Computed values

At the r2SCAN+rVV10 level, Sc5SbBi4 (space group Immm) shows an atomic volume of 26.4 Å^3/atom.

At the DFT (PBEsol) level, IrGe2 (space group Pnnm) shows an atomic volume of 16.9 Å^3/atom.

At the DFT (PBEsol) level, ZrTa3C4 (space group I4/mmm) shows an atomic volume of 11.3 Å^3/atom.

According to MACE-MPA-0+D3(BJ) (machine-learned potential), tetradymite-type Sb2SeTe2 (at 4 GPa) has an atomic volume of 27.4 Å^3/atom. When Sb2SeTe2 (R-3m) at ambient pressure is measured, the volume is 30.32 Å³/atom (302 K, diffraction).